At the HSE06 level, trigonal GeSi2 (#164) ((0001) biaxial strain, ε = +2.4%) shows a volume of 22 Å³/atom.
At the PET-OMat-S (machine-learned potential) level, orthorhombic Mg2BeSeTe2 (#44) ((010) biaxial strain, ε = -1.2%) shows a volume of 27 Å³/atom.
According to vdW-DF-cx, GaB3N3As (P3m1) has a volume of 9 Å³/atom.
At the PBEsol level, orthorhombic CuMnZr2 (#71) ((001) biaxial strain, ε = +3%) shows a volume of 17 Å³/atom.
According to PBEsol, hexagonal Fe6PtCo (#187) (remark: not the ground state) has a volume of 12 Å³/atom.
According to PBEsol, rhombohedral Cu3Rh2Mo3 (#155) has a volume of 14 Å³/atom.
At the r²SCAN level, monoclinic Zr2HfMn2S8 (#12) shows a volume of 22 Å³/atom.
At the PBEsol level, orthorhombic PbTlBr3 (#62) shows a volume of 32 Å³/atom.
At the GFN1-xTB (tight binding) level, trigonal CV2 (#164) ((11-20) biaxial strain, ε = +1%) shows a volume of 11 Å³/atom. In experiments on unstrained CV2 (Pbcn), the volume is 10.99 Å³/atom (diffraction).
According to HSE06+D3, monoclinic C6H6N2O4S (#9) has a volume of 10 Å³/atom. Experimentally, C6H6N2O4S (Cc) has a volume of 10.65 Å³/atom (291 K, diffraction).
At the PBEsol level, tetragonal Ta5Ti2 (#139) shows a volume of 17 Å³/atom.
At the HSE06 level, trigonal W2ZrTa3C3 (#156) shows a volume of 14 Å³/atom.
At the PET-OMat-S (machine-learned potential) level, tetragonal Ti2Si (#140) shows a volume of 16 Å³/atom.
At the PBEsol level, orthorhombic PdCo3Mn (#44) ((010) biaxial strain, ε = -1.2%) (remark: doubtful) shows a volume of 11 Å³/atom.
According to rVV10, C2H6O2 (P212121) has a volume of 8 Å³/atom.
According to SevenNet-l3i5 (machine-learned potential), tetragonal Al2Co2AuFeTi2 (#115) ((001) biaxial strain, ε = -0.75%) (remark: doubtful: it relaxed to a cell whose proportions differ from the given one's by over 8%) has a volume of 13 Å³/atom.